First-principles data

LaMg3Zn3 (P63/m); r2SCAN meta-GGA; shear modulus: 8.5 GPa; E-modulus: 23.9 GPa; Poisson coefficient: 0.41; density ρ: 4.49 g/cc; bulk modulus: 42.8 GPa; elastic anisotropy (universal index): 13
Hf4MnRu3 (Pmmm); r2SCAN meta-GGA; shear modulus: 103 GPa; E-modulus: 262 GPa; Poisson coefficient: 0.28; density ρ: 13.5 g/cc; bulk modulus: 199 GPa; elastic anisotropy (universal index): 0.38
V10Si6P (P-31m); r2SCAN meta-GGA; shear modulus: 134 GPa; E-modulus: 328 GPa; Poisson coefficient: 0.23; density ρ: 5.38 g/cc; bulk modulus: 199 GPa; elastic anisotropy (universal index): 0.08
HfPd12Sn3 (P4/mmm); r2SCAN meta-GGA; shear modulus: 68.5 GPa; E-modulus: 181 GPa; Poisson coefficient: 0.32; density ρ: 11.8 g/cc; bulk modulus: 172 GPa; elastic anisotropy (universal index): 0.26
TlFe2Se2 (Cmcm); r2SCAN meta-GGA; shear modulus: 19.5 GPa; E-modulus: 50.7 GPa; Poisson coefficient: 0.30; density ρ: 7.22 g/cc; bulk modulus: 42.2 GPa; elastic anisotropy (universal index): 0.19
Ti9InGa2 (P4/mmm); r2SCAN meta-GGA; shear modulus: 62.4 GPa; E-modulus: 158 GPa; Poisson coefficient: 0.26; density ρ: 5.63 g/cc; bulk modulus: 110 GPa; elastic anisotropy (universal index): 1.1
LaFe4Sb12 (Im-3); r2SCAN meta-GGA; shear modulus: 62.8 GPa; E-modulus: 146 GPa; Poisson coefficient: 0.16; density ρ: 7.84 g/cc; bulk modulus: 72.4 GPa; elastic anisotropy (universal index): 0.25 [experiment: shear modulus = 57 GPa (skutterudite, 298 K, 99% dense), Young's modulus = 141 GPa (ultrasound and nanoindentation), Poisson's ratio = 0.23 (skutterudite, 298 K, 99% dense), bulk modulus = 89 GPa (skutterudite, 298 K, 99% dense)]
YBi3S6 (P21/m); r2SCAN+rVV10; shear modulus: 18.7 GPa; E-modulus: 49.6 GPa; Poisson coefficient: 0.33; density ρ: 6.02 g/cc; bulk modulus: 46.3 GPa; elastic anisotropy (universal index): 1.2
ZnSc2VO6 (P1); r2SCAN+U; shear modulus: 69.1 GPa; E-modulus: 180 GPa; Poisson coefficient: 0.30; density ρ: 4.58 g/cc; bulk modulus: 146 GPa; elastic anisotropy (universal index): 0.61
NdAu3Al7 (R-3c); r2SCAN meta-GGA; shear modulus: 71.5 GPa; E-modulus: 176 GPa; Poisson coefficient: 0.23; density ρ: 7.66 g/cc; bulk modulus: 110 GPa; elastic anisotropy (universal index): 0.23
Ba2Pd4ZnGa3 (P-4m2); r2SCAN meta-GGA; shear modulus: 19.3 GPa; E-modulus: 53.4 GPa; Poisson coefficient: 0.38; density ρ: 7.64 g/cc; bulk modulus: 75.1 GPa; elastic anisotropy (universal index): 1.2
Ca4Rh2CuZn (P-6m2); r2SCAN+rVV10; shear modulus: 11.7 GPa; E-modulus: 31.3 GPa; Poisson coefficient: 0.34; density ρ: 3.76 g/cc; bulk modulus: 25.8 GPa; elastic anisotropy (universal index): 2.3